First-principles data

WC gives Ta4NbN5 (space group P-6m2) a D(E) averaged from about 0.2 eV below to about 0.2 eV above EF of 0.039 states/eV per atom. Experimentally, Cd0.75Hg0.25Te (alloy, F-43m) has an optical gap of 1.03 eV (film, electrodeposited, annealed at 300 C, optical absorption). optB88-vdW gives ordered Cd0.75Hg0.25Te (space group No. 6) (remark: doubtful: the gap is so narrow that the bands may be crossed or inverted) a calculated band gap Eg of 0.14 eV. PBE predicts that CsReS4 (space group I41/amd) (remark: without LO-TO splitting) has a highest Γ-point phonon frequency of 501 cm-1. In experiments on InS (β, orthorhombic, Pnnm), the band gap is 2.07 eV (indirect). PBE0 predicts that InS (space group No. 194) has a calculated band gap Eg of 2.34 eV. Experimentally, unstrained FeNi (alloy, Fm-3m) has a saturation moment per atom of 1.64 μB (magnetic induction). LDA predicts that L10 FeNi (uniaxial strain ε = +1% along [100]) has a net spin moment of 1.50 μB/atom. In experiments on PbSe (Fm-3m), the volume is 28.71 Å³/atom (diffraction). MACE-MPA-0 (machine-learned potential) gives PbSe (space group No. 216) a volume of 40.4 Å³ per atom. As measured, Lu (P63/mmc) has a volume of 29.69 Å³/atom (diffraction). r2SCAN+SOC gives Lu (space group P63/mmc) a volume of 29.1 Å³ per atom. PBEsol predicts that AlNiCoMn (space group No. 99) (shear strain of +0.75% between the [110] and [001] directions) has an avg. NN distance rNN of 2.453 Å, a shortest bond length from Mn to its first coordination sphere of 2.439 Å and a distance from Mn to its farthest first-shell neighbor of 2.887 Å. r²SCAN predicts that ordered Sn0.125Si0.875C (space group No. 156) (-1.6% isotropic strain within the (0001) plane) has an E_strain of 10.39 meV per atom and a mean in-plane stress σ∥ (positive = tensile) of -9.642 GPa. In experiments on unstrained CdTe (F-43m), the volume is 34.01 Å³/atom (diffraction). LDA predicts that wurtzite CdTe (space group No. 186) (uniaxial strain ε = +0.5% along [1-100]) has a volume of 33.6 Å³ per atom. Experiment gives CoW2B2 (Immm) a = 3.177 Å (quoted experimental cell, on the paper's own axes). PBEsol predicts that CoW2B2 (space group No. 71) (at 6 GPa) has an a-axis lattice constant of 3.147 Å, a b-axis length of 4.504 Å, a lattice parameter c of 7.011 Å, a theoretical density of 14.98 g cm⁻³, an avg. NN distance rNN of 2.083 Å and a shortest bond length from W to its first coordination sphere of 2.312 Å. PET-OMAD-S (machine-learned potential) predicts that Ag3Pd3AuSb (space group Pmmm) has an enthalpy of formation of -0.19 eV per atom. HSE06 predicts that VNb4N5 (space group No. 139) has a maximum spin magnetic moment on a single atom of 1.539 μ_B. PET-OMat-S (machine-learned potential) predicts that RuPtGeSi (space group No. 4) has a G_Hill of 50.42 GPa, an E_Hill of 138.7 GPa, a polycrystalline Poisson's ratio ν (Hill average) of 0.375, a polycrystalline longitudinal sound velocity of 4.694 km/s, a transverse elastic wave velocity in the polycrystal of 2.098 km/s and a Debye temperature derived from elastic moduli of 289.8 K. HSE03 predicts that GaBNAs (space group No. 187) (lattice parameters set to GaBNP values) has a calculated min. direct gap of 0.291 eV. r2SCAN+D3(BJ) predicts that ordered TaW0.5Mo0.5S4 (space group No. 25) (-2% isotropic strain within the (010) plane) has a volume of 18.0 Å³ per atom.